Computed values

formula  symmetry  method  remark  net moment [μB/atom]  measured
D022 TaPd3  I4/mmm  optB88-vdW  -  0.0  -
B20 manganese monosilicide  -  PBE0  -  0.0  saturation moment per atom = 0.2 μB (below Curie temperature)
thulium nickel borocarbide  I4/mmm  HSEsol  4f moments left out  0.0  -
BaMn2Sb2  I4/mmm  vdW-DF-cx  in its own antiferromagnetic order  0.0  -
alpha-uranium disilicide  -  revPBE  in its own antiferromagnetic order  0.0  -
β1-trinickel silicide  -  HSE06+D3  -  0.0  -
spinel iron chromite  -  vdW-DF2  -  0.3  saturation moment per atom = 0.12 μB (spinel)
cobalt ferrite  Imma  HSEsol  -  0.4  CoFe2O4 (inverse spinel, Fd-3m): saturation moment per atom = 0.529 μB (extrapolated to 0 K)
alpha-titanium(III) oxide  -  vdW-DF3-opt2  -  0.0  -
iron aluminate spinel  -  revTPSS  in its own antiferromagnetic order  0.0  -
α-manganese arsenide  -  RPBE  -  1.6  saturation moment per atom = 1.7 μB (NiAs type, extrapolated to 0 K, magnetization)
β-ferrous sulfate  -  RPBE  in its own antiferromagnetic order  0.0  -
hexagonal Sc3In  P63/mmc  HSE06+D3  -  0.5  saturation moment per atom = 0.03 μB
schreibersite (triiron phosphide)  -  r2SCANh  -  2.0  saturation moment per atom = 1.35 μB
eta-Ti4Ni2O  -  LAK  -  0.5  -
CeCo3B2  P6/mmm  optB88-vdW  -  0.0  -
NaCl-type ytterbium arsenide  -  revTPSS  -  0.0  -
Ce3Pd3Bi4  I-43d  revPBE+D3  -  0.0  -
Pt2B  P6_3/mmc  r2SCAN0  -  0.1  -
ferrite (iron)  -  B3LYP  -  2.8  saturation moment per atom = 2.22 μB (magnetization)